{"compound": "NbW", "space_group": "Cmmm", "system": "(010) surface, 11.4 Å film", "method": "DFT (PBE)", "work function Φ [eV]": 4.57}
{"compound": "ordered Sn0.25Ge0.75", "space_group": "P6_3mc", "system": "neutral Ge vacancy defect (next to 1 Ge and 3 Sn), 32-atom cell, Sn-rich", "method": "DFT (r2SCAN)", "remark": "doubtful: it includes the strain energy of another functional's geometry", "formation enthalpy [eV]": 1.75}
{"compound": "zinc blende cadmium monoxide", "method": "DFT (r2SCAN)", "remark": "doubtful: so small a gap may close between the k-points", "calculated band gap [eV]": 0.04, "lab value": "CdO (Fm-3m): band gap = 0.84 eV (100 K, thermoreflectance)"}
{"compound": "Hf2Ti3CN4", "space_group": "R-3m", "method": "MACE-MPA-0 (machine-learned potential)", "bulk modulus K [GPa]": 274}
{"compound": "SrCu2As2", "space_group": "I4/mmm", "system": "(101) surface, 3.9 Å film", "method": "DFT (r2SCAN)", "calculated band gap [eV]": 0.00, "lab value": "bulk SrCu2As2 (I4/mmm): band gap = 0 eV (metallic, no gap)"}
{"compound": "W2Mo(010)", "space_group": "Cmmm", "system": "9.5 Å film", "method": "DFT (r2SCAN)", "work function Φ [eV]": 3.97}
{"compound": "Mg2CdZn3O6", "space_group": "P31m", "system": "(10-10) surface, 14.9 Å film", "method": "DFT (LDA)", "IP [eV]": 5.82}
{"compound": "LaNi2Ge2", "space_group": "I4/mmm", "method": "DFT (r2SCAN)", "N(E) within ~0.2 eV of EF [states/eV per atom]": 0.748}
{"compound": "AlBN2", "space_group": "R3m", "method": "DFT (PBEsol)", "⟨ε∞⟩": 4.884, "polarization-averaged long-wavelength refractive index": 2.210, "optical anisotropy Δn (ne − no)": -0.014}
{"compound": "A7 elemental antimony(11-20)", "system": "6.6 Å film", "method": "DFT (PBEsol)", "remark": "doubtful: it includes the strain energy of another functional's geometry", "surface energy σ [J m⁻²]": 0.50}
{"compound": "AgCuSn(100)", "space_group": "I4/mmm", "system": "6.2 Å film", "method": "DFT (LDA)", "remark": "doubtful: the cells may differ in a second way, such as a distortion that only some of them made, so their differences needn't come from the stated change", "N(E) within ~0.2 eV of EF [states/eV per atom]": 0.395}
{"compound": "rutile SnO2", "space_group": "P42/mnm", "system": "B substituting for Sn, 1 in 8", "method": "DFT (PBEsol)", "ΔE_sub [eV]": 2.69}
{"compound": "PdNiGe2", "space_group": "Pmn2_1", "method": "DFT (PBEsol)", "volume per atom [A^3/atom]": 14.6}
{"compound": "TiVMnFe(110)", "space_group": "P4mm", "system": "6.1 Å film", "method": "AM05", "remark": "doubtful: it includes the strain energy of another functional's geometry", "surface energy σ [J m⁻²]": 3.28}
{"compound": "ordered Cd0.5Zn0.5Cl2", "space_group": "P2/m", "method": "PBE+D3(BJ)", "average spacing between neighboring layers [angstrom]": 5.848}
{"compound": "Y4P2Se2S", "space_group": "P-42m", "method": "DFT (PBE)", "volume per atom [A^3/atom]": 31.2}
{"compound": "Pb2ZrTiO6", "space_group": "P4/mmm", "method": "DFT (PBEsol)", "formation energy per atom [eV atom⁻¹]": -2.45}
{"compound": "Hf2TiC3(001)", "space_group": "Immm", "system": "9.6 Å film", "method": "DFT (PBEsol)", "mean nearest-neighbour (NN) spacing [angstrom]": 2.159, "extent of the slab's atomic coordinates along the surface normal [angstrom]": 7.730, "minimum interatomic distance [angstrom]": 2.111}
{"compound": "Bi5SbTe6", "space_group": "P3m1", "system": "neutral Bi vacancy defect (site 2 of 5), 36-atom cell", "method": "PBE+D3(BJ)", "largest atomic spin magnetic moment [μ_B]": 0.047}
{"compound": "ordered GeS0.5Se0.5(010)", "space_group": "Cm", "system": "9.6 Å film", "method": "DFT (LDA)", "IP [eV]": 5.07, "lab value": "GeS0.5Se0.5 (alloy, Pnma): ionisation energy = 5.6 eV (XPS)"}
{"compound": "ScGa2Al3N6(010)", "space_group": "C2/m", "system": "8.9 Å film", "method": "DFT (PBE)", "IP [eV]": 4.93}
{"compound": "ordered In0.5Al0.5P", "space_group": "P-4m2", "method": "DFT (PBE)", "a-axis length [angstrom]": 4.043, "c [angstrom]": 5.727}
{"compound": "rutile titanium(IV) oxide(100)", "space_group": "P4_2/mnm", "system": "9.2 Å film", "method": "DFT (PBEsol)", "mean nearest-neighbour (NN) spacing [angstrom]": 1.847, "extent of the slab's atomic coordinates along the surface normal [angstrom]": 8.804, "minimum interatomic distance [angstrom]": 1.828}
{"compound": "ordered Mg0.2Zn0.8Te(11-20)", "space_group": "R3m", "system": "6.6 Å film", "method": "RPBE", "IP [eV]": 5.25}